crystal, space group, case, experiment, functional, remark, result
intermetallic Mn3Ga2Al, P2/m, -, -, DFT (PBEsol), -, V/N 12.7 Å³ per atom
Zr4NbC5 (zirconium niobium carbide), I4/mmm, "Hf_Nb, 1-in-5 replacement", -, r2SCAN meta-GGA, -, average DOS within approximately ±0.4 eV of the Fermi level 0.188 states/eV per atom
Ni5Si (nickel silicide), P-62m, "(10-10) face, 7.3 Å thick layer", -, HSE06 hybrid DFT, -, calculated bandgap 0.00 eV
rutile vanadium(IV) oxide, P42/mnm, "W_V, 25% W substitution", -, HSEsol, -, net spin magnetic moment per cell 5 μ_B; largest local spin magnetic moment μ_spin 1.794 μ_B
CdPbP2 (cadmium lead phosphide), I-42d, -, -, DFT (PBEsol), -, V/N 26.5 Å³ per atom
ScAsS, P4/nmm, -, -, PET-OMat-S (machine-learned potential), without LO-TO splitting, highest phonon wavenumber at q = 0 (without LO–TO splitting) 268 cm⁻¹
CdHgZn3Te5 (cadmium mercury zinc telluride), R3m, "(11-20) face, 6.6 Å thick layer", -, HSE06 hybrid DFT, -, calculated bandgap 2.16 eV
Sn2PtS6 (tin platinum sulfide), -, "Sn_S^× (next to 3 Sn) in a sheet, cell size N_atoms = 27", -, DFT (PBEsol), doubtful, conduction band minimum below the vacuum level 5.42 eV
TiV2N (titanium vanadium nitride), P4/nmm, "(100) face, 9.0 Å thick layer", -, r2SCAN meta-GGA, -, average DOS within approximately ±0.2 eV of the Fermi level 0.845 states/eV per atom
intermetallic Co2PdNi2(110) surface, I4/mmm, 7.2 Å thick layer, -, HSE06 hybrid DFT, "doubtful: the cells may be in different spin or electronic states, so their differences needn't come from the stated change", magnetic moment 1.20 μB per atom
BiGaSnTe, R3m, "sheet, 1 layer", -, r2SCAN+D3(BJ), -, formation energy from the elements -0.06 eV/atom
InAlS2 (indium aluminum sulfide), I4/mcm, -, -, PET-MAD-S 1.6 (machine-learned potential), -, bulk modulus B 39 GPa
BaAg2HfSe4 (barium silver hafnium selenide), I222, -, -, DFT (PBEsol), without LO-TO splitting, highest phonon wavenumber at q = 0 (without LO–TO splitting) 230 cm⁻¹
intermetallic MnCo(10-10) surface, P-3m1, 6.3 Å thick layer, -, AM05, doubtful, average DOS within approximately ±0.2 eV of the Fermi level 1.423 states/eV per atom; spin polarization near the Fermi level -7.84 %; largest local spin magnetic moment μ_spin 1.854 μ_B
SrLaPt2As2 (strontium lanthanum platinum arsenide), P-3m1, "(11-20) face, 6.4 Å thick layer", -, r2SCAN+SOC, doubtful: it includes the strain energy of another functional's geometry, specific surface energy 1.15 J/m²
B20 NiSi, P213, "Zn substituting for Si, 1 in 16", -, r2SCAN+rVV10, -, substitution energy -0.89 eV
intermetallic Ir2Sn3(110) surface, C2/c, 10.3 Å thick layer, -, HSE06 hybrid DFT, -, calculated bandgap 0.00 eV
elemental selenium, Pm-3m, -, "Se (P21/c): volume = 28.47 Å³/atom (173 K, diffraction)", DFT (PBEsol), -, V/N 21.6 Å³ per atom
CsRbCu2F6 (cesium rubidium copper fluoride), I422, -, -, r2SCAN meta-GGA, -, theoretical density 4.978 g/cc; nearest-neighbor distance averaged over all atoms 2.099 Å; c lattice constant 7.840 Å; average distance from Cs to its 12 nearest neighbors 3.026 Å; average distance from Rb to its 12 nearest neighbors 3.026 Å
In2GaAs2Sb, P-3m1, -, -, vdW-DF2, -, average DOS within approximately ±0.2 eV of the Fermi level 0.485 states/eV per atom
Li14P2N6O3, P-3, "V_Li^× (9-fold site), 25-atom supercell, referenced to the pure elements", -, PBEsol+D3(BJ), doubtful: it includes the strain energy of another functional's geometry, defect formation energy 2.53 eV
K5PdO2Br, P4/mmm, "K_i^×, 36-atom supercell, referenced to the pure elements", -, r2SCAN meta-GGA, -, defect formation energy 0.91 eV
IrNiO4 (iridium nickel oxide), P2/c, "(001) face, 5.0 Å thick layer", -, DFT (PBEsol), doubtful, specific surface energy 1.16 J/m²
MgCrO4, C2/m, "N substituting for O (site 3 of 5), 1 in 32", -, DFT (PBEsol), -, substitution energy 4.80 eV